compound, symmetry, method, elastic shear modulus [GPa], E-modulus [GPa], Poisson's coefficient ν, crystal density [g/cm³], bulk modulus [GPa], A^U, measured
inverse spinel TiCo2O4, Imma, r²SCAN+U, 62.3, 167, 0.34, 5.03, 174, 0.75, "TiCo2O4 (phase not stated): density 5.1 g/cm³ (cubic crystals); TiCo2O4 (alloy, Fd-3m): bulk modulus 175.5 GPa (295 K, synchrotron X-ray diffraction in a diamond cell with neon)"
Sc2CoIr, P4/mmm, DFT-r2SCAN, 75.2, 191, 0.27, 8.77, 140, 0.02, -
Ba5HfN4F2, Amm2, DFT-r2SCAN, 21.0, 56.3, 0.34, 6.04, 59.0, 0.46, -
Pd4FeV, P4/mmm, DFT-r2SCAN, 65.6, 175, 0.33, 10.3, 173, 0.94, -
In4Sc2YLa, R-3m, DFT-r2SCAN, 22.0, 58.9, 0.34, 6.29, 62.0, 7.0, -
TiRhCrO6, P42nm, r²SCAN+U, 103, 269, 0.31, 5.42, 236, 2.2, -
MnCa2As2, Cmc21, DFT-r2SCAN, 30.6, 76.5, 0.25, 3.87, 50.1, 0.31, -
SnZrSc6, P4/mmm, DFT-r2SCAN, 29.2, 75.9, 0.30, 4.17, 62.7, 2.3, -
Al2Mn2V3, R-3m, DFT-r2SCAN, 95.5, 225, 0.18, 5.51, 115, 0.38, -
NiFeMo3N, P213, DFT-r2SCAN, 117, 307, 0.31, 9.33, 270, 0.28, -
Cr2TeO6, P42/mnm, r²SCAN+U, 117, 299, 0.28, 5.79, 220, 1.5, -
ScFe2Sr3O9, P-3m1, r²SCAN+U, 88.1, 221, 0.26, 5.26, 152, 0.07, -
Al8Au4LaSi, P4mm, DFT-r2SCAN, 52.3, 136, 0.30, 7.41, 112, 0.21, -
BaF4, P21/m, DFT-r2SCAN, 22.9, 61.4, 0.34, 5.04, 63.1, 3.0, -
LaAu2Zn3, P6/mmm, DFT-r2SCAN, 37.3, 99.4, 0.33, 10.5, 99.3, 0.02, -
BiBO3, P21/c, DFT-r2SCAN, 33.3, 84.8, 0.27, 6.77, 60.8, 2.0, -
K3Ti(O2)2F3, Cmcm, DFT-r2SCAN, 19.3, 49.8, 0.29, 2.81, 39.2, 0.45, -
CrTiB2, Amm2, DFT-r2SCAN, 225, 524, 0.17, 5.46, 262, 0.10, -
CaTl3, Pm-3m, DFT-r2SCAN, 15.3, 40.3, 0.32, 9.66, 37.0, 0.09, -
HfSc3Ag3Te8, R-3m, r²SCAN+rVV10, 18.5, 49.5, 0.34, 6.59, 50.4, 1.4, -
Hf2YB6, P6/mmm, DFT-r2SCAN, 221, 499, 0.13, 8.92, 223, 0.12, -
Au3Cu4Pt, I4/mmm, DFT-r2SCAN, 51.0, 139, 0.36, 15.2, 171, 1.0, -
Pt9La2Sr, R-3m, DFT-r2SCAN, 54.0, 146, 0.35, 15.2, 163, 0.40, -
Rh4MgSr2P3, P-4m2, DFT-r2SCAN, 55.0, 144, 0.31, 6.76, 127, 0.18, -
Sc3GeN, Pm-3m, DFT-r2SCAN, 87.3, 212, 0.21, 4.48, 123, 0.07, -
Ir2YGe2, P4/nmm, DFT-r2SCAN, 52.8, 144, 0.36, 11.6, 176, 0.03, -
TlRbSiSe2S, C2/m, r²SCAN+rVV10, 8.9, 23.0, 0.29, 4.72, 17.9, 4.3, -
SnMn4S8, R-3m, DFT-r2SCAN, 28.9, 70.3, 0.22, 3.69, 38.6, 0.58, -
Rb2ReH9, P-62m, DFT-r2SCAN, 7.4, 19.5, 0.31, 3.72, 17.3, 0.03, -
Pt3DyB, P4mm, DFT-r2SCAN, 62.6, 170, 0.36, 16, 198, 0.72, -
Ti6ON, P-31c, DFT-r2SCAN, 102, 254, 0.24, 4.84, 165, 0.19, -
GaNi2Ti2, P4/mbm, DFT-r2SCAN, 74.0, 193, 0.30, 6.88, 164, 0.11, -